Calculated properties

When FeNiB2 in P21/c, #14 is calculated with DFT (PBEsol), the net moment is 0.05 μB per atom. We ran vdW-DF-C09 on CrTaO4 in I41md, #109 ((110)-plane biaxial strain: +0.8%) and found that its net moment is 0.50 μB per atom. When Cu2MnInF7 in Imma, #74 is calculated with DFT (r2SCAN), the net moment is 0.00 μB per atom. When BaMnO3 in R3m (+3% biaxial strain in the (0001) plane) is calculated with mBJ, the net moment is 0.20 μB per atom. When MnTiAsBi in P3m1, #156 is calculated with DFT-LDA, the net moment is 0.92 μB per atom. When FeB-type MnB in Pnma, #62 (spins antiparallel between neighbouring (010) planes) is calculated with DFT (PBEsol), the net moment is 0.00 μB per atom. When MnB (orthorhombic FeB-type, Pnma) is measured, the saturation moment per atom is 0.915 μB (ceramic, 5 K, SQUID magnetic hysteresis). When CsCoGaF6 in Imma, #74 is calculated with DFT (r2SCAN), the net moment is 0.00 μB per atom. When CsTiOSe in Pmm2 is calculated with vdW-DF2, the net moment is 0.24 μB per atom.